First-principles data

formula & space group & system & method & remark & result & measured \\
\hline
monoclinic lanthanum orthoniobate & - & -1% biaxial strain in the (010) plane & r²SCAN & - & minimum optical phonon frequency ω$_{min}$ at the Γ point (imaginary modes negative) 86.39 cm⁻¹; orientationally averaged electronic relative permittivity ε$_{r}$,∞ 4.433; zero-frequency electronic refractive index (directional average) 2.105 & unstrained LaNbO4 (fergusonite, C2/c): refractive index 2.094 (single crystal, middle principal value) \\
Rb2P5N & Fmmm & - & GGA-PBEsol & - & harmonic average of the effective mass of holes over crystal directions 0.330 m_0; maximum zone-centre phonon frequency ω$_{max}$ of the modelled cell 1279 cm⁻¹ & - \\
Nb1 Ru4 Ti3 & Pmmm, #47 & - & PET-MAD-S 1.6 (machine-learned potential) & - & volume 15 A^3/atom & - \\
Co1 Ga1 & R-3m, #166 & - & r²SCAN & - & lattice constant a 4.020 Å; unit cell dimension c 4.929 Å; D$_{calc}$ 9.289 g/cm^3; mean nearest-neighbour distance 2.462 Å; mean separation ⟨d⟩ between gallium and its 8 closest neighbors 2.463 Å & - \\
WNb2Rh3 & P4/mmm & - & GGA-PBEsol & - & formation energy from the elements -0.3 eV/atom & - \\
KGeO6I & P312 & - & r²SCAN & - & static dielectric constant 7 & - \\
Au2As & Fm-3m & - & MACE-MPA-0 (machine-learned potential) & - & minimum optical phonon frequency ω$_{min}$ at the Γ point (imaginary modes negative) 64.26 cm⁻¹ & - \\
BC8 elemental silicon & - & - & TPSS & - & volume 18 A^3/atom & volume 18.26 Å³/atom (diffraction) \\
B2 CoFe & - & +2.4% biaxial strain in the (110) plane, other dimensions held & HSE06 & without LO-TO splitting & highest-frequency Γ mode without LO–TO splitting 263 cm⁻¹ & - \\
Li2BaSiS4 & I-42m & - & r²SCAN & - & D$_{calc}$ 2.901 g/cm^3; mean nearest-neighbour distance 2.364 Å; lattice constant a 6.601 Å; unit cell dimension c 8.082 Å; mean distance d$_{avg}$ of the 8 nearest atoms from the Ba site 3.240 Å & - \\
NbRu & Pmmn & - & RPA@r2SCAN & doubtful: it includes the strain energy of another functional's geometry & formation energy from the elements 0.1 eV/atom & - \\
Ca1 S3 Sn1 & R-3c, #167 & - & SevenNet-0 (machine-learned potential) & - & volume 24 A^3/atom & - \\
Co1 Fe1 Si2 Sr1 & I-4m2, #119 & +1.5% biaxial strain in the (001) plane & GGA-PBEsol & - & minimum optical phonon frequency ω$_{min}$ at the Γ point (imaginary modes negative) 154.8 cm⁻¹ & - \\
Hf2 Nb5 & R-3m, #166 & - & HSE06 & - & volume 19 A^3/atom & - \\
Fe1 Nb1 P1 & F-43m, #216 & on the lattice of NbFeAs & TASK & - & theoretical band-gap energy 0.9 eV & - \\
Ag1 Br3 I1 Na3 & Cm, #8 & - & GGA-PBEsol & without LO-TO splitting & highest-frequency Γ mode without LO–TO splitting 173 cm⁻¹ & - \\
Ag5 Sc1 Si1 & P4/mmm, #123 & on the lattice of ScPt5Si & GGA-PBEsol & - & basal-plane resistivity due to electron-phonon scattering at 300 K 10.90 μΩ cm; 300 K lattice-scattering resistivity along c 14.54 μΩ cm; dimensionless electron–phonon coupling λ$_{el}$-ph 0.342; electron MFP at 300 K 7.998 nm & - \\
Al1 Y2 Zn1 & P4/mmm, #123 & - & LDA & doubtful: it includes the strain energy of another functional's geometry & formation energy from the elements -0.4 eV/atom & - \\
tungstic oxide & Pbcm, #57 & +0.75% uniaxial strain along [100] & HSE06 & - & theoretical band-gap energy 2.6 eV & unstrained WO3 (monoclinic, P21/c): band gap 2.8 eV \\
YRu2In2C & P4/mmm & - & HSE06 & - & theoretical band-gap energy 0.0 eV & - \\
C3 Ru2 Ti2 & C2/m, #12 & - & OFR2 & doubtful: it includes the strain energy of another functional's geometry & formation energy from the elements -0.4 eV/atom & - \\
InAlPAs & P3m1 & at 2 GPa & GGA-PBEsol & without LO-TO splitting & highest-frequency Γ mode without LO–TO splitting 421 cm⁻¹ & - \\
Al1 Mo5 Pt1 Ru1 & Pmm2, #25 & - & HISS & - & volume 15 A^3/atom & - \\
Ir2 Ni1 Sc3 & Cmmm, #65 & - & GGA-PBEsol & - & minimum optical phonon frequency ω$_{min}$ at the Γ point (imaginary modes negative) 77.08 cm⁻¹; dimensionless electron–phonon coupling λ$_{el}$-ph 0.142; electron MFP at 300 K 19.99 nm & - \\
Mg2Pb4TeSSe4 & C2/m & - & r2SCAN+rVV10 & - & harmonic average of the effective mass of holes over crystal directions 0.216 m_0 & - \\
Eu2 Pd3 & Immm, #71 & - & HSE06 & - & formation energy from the elements -0.8 eV/atom & - \\
Hf2 N2 Se1 & Immm, #71 & - & HSE06 & - & theoretical direct band gap 2.946 eV & - \\
Au1 Ni5 Sn6 & R-3, #148 & - & PET-OMat-S (machine-learned potential) & without LO-TO splitting & highest-frequency Γ mode without LO–TO splitting 245 cm⁻¹ & - \\
C2 Mo1 Ta1 & P3m1, #156 & - & LDA & - & volume 12 A^3/atom & - \\
Au1 P1 S2 & Cm, #8 & +1.6% uniaxial strain along [001] & r2SCAN+D4 & - & volume 22 A^3/atom & - \\
Ag1 Au1 Co4 Hf2 & I4/mmm, #139 & - & rSCAN & doubtful: it includes the strain energy of another functional's geometry & formation energy from the elements -0.1 eV/atom & - \\
H2 Se1 Sr2 & I4/mmm, #139 & - & GGA-PBEsol & - & c$_{33}$ 76.12 GPa; c$_{44}$ 18.12 GPa; Voigt-Reuss-Hill Poisson ratio ν$_{VRH}$ 0.268; polycrystalline longitudinal sound velocity 4.190 km s⁻¹; speed of sound (shear waves, polycrystal) 2.358 km s⁻¹; Debye temperature (elastic) 289.8 K & - \\